Task: estimate the PBEsol+D3(BJ) result for CTe2 (space group Pnma).
Answer: calculated Eg (direct) 1.228 eV

Task: estimate the HSE06@PBE result for cubic SrHfO3 (space group Pm-3m) (started as Pmmm).
Answer: calculated Eg (direct) 5.865 eV
As measured, SrHfO3 (Pnma) has a band gap of 6.1 eV (film, spectroscopic ellipsometry).

Task: estimate the WC result for LiICl2 (space group P63/mmc) (at p = 2 GPa).
Answer: calculated Eg (direct) 0.553 eV

Q: What does LAK give for Re2HfS3Se2Te (space group Cm)?
A: The calculated Eg (direct) is 1.054 eV.